Calculated properties

With HSE06@PBE, we obtain for the (10-10) surface of 4H-SiC (space group P63mc) (10.7 Å film, hydrogen-capped) an electron affinity of 2.03 eV.
Calculations on a (100) slab of β-NaFeO2-type ZnGeN₂ (8.2 Å thick) with PBEsol yield an electron affinity of 4.40 eV.
Calculations on a (110) slab of zinc-blende MgSe (4.2 Å thick) with PBE+D3(BJ)+SOC yield an electron affinity of 3.30 eV.
Calculations on a (001) film of CaCl2 (about 10 Å thick) with PBEsol yield an electron affinity of 1.72 eV.
Calculations on a (110) slab of cubic CdF₂ (5.8 Å thick) with PBEsol yield an electron affinity of 4.63 eV. In experiments on CdF2 (fluorite, Fm-3m), the electron affinity is 4 eV (single crystal, photoemission yield).
With LAK, we obtain for a (100) slab of TiSiO₄ (space group Cmmm, #65) (12.5 Å thick) an electron affinity of 6.24 eV.
With PBE, we obtain for a (112̄0) slab of BaS (space group P6₃/mmc, #194) (8.7 Å thick) an electron affinity of 1.98 eV. Experimentally, BaS (cubic, Fm-3m) has an electron affinity of 0.84 eV (800 K).
Calculations on a (111) slab of cubic Mg₂Ge (7.3 Å thick) with HSE06+D3(BJ) yield an electron affinity of 2.45 eV.
With PBEsol, we obtain for the (110) surface of SiGeO4 (space group C2221) (15.0 Å film) an electron affinity of 4.33 eV.
With PBEsol, we obtain for a (112̄0) slab of Hg₂PBr (space group R3m, #160) (8.6 Å thick) an electron affinity of 4.13 eV.
With RPBE, we obtain for a (110) film of MgO (about 10 Å thick) an electron affinity of 2.37 eV.
With PBE, we obtain for a slab cut parallel to the (112̄0) plane of CaMg₂Bi₂ (thickness ~10 Å, As replacing the outermost Bi atoms) an electron affinity of 3.24 eV.
Calculations on a (100) slab of β-Ga₂O₃ (17.9 Å thick) with PBE yield an electron affinity of 4.99 eV. In the lab, the (100) surface of Ga2O3 (C2/m) shows an electron affinity of 4 eV (single crystal, (100) face, photoemission spectroscopy).
Calculations on a (100) slab of ordered In₀.₄Ga₀.₆As (space group C2, #5) (18.5 Å thick) with PBEsol yield an electron affinity of 3.91 eV.
With r2SCAN, we obtain for the (11-20) surface of K4HgP2 (space group R-3m) (5.6 Å film) an electron affinity of 1.27 eV.
With HSE06@PBE, we obtain for the (11-20) surface of MgCdS2 (space group R-3m) (3.8 Å film) an electron affinity of 3.79 eV.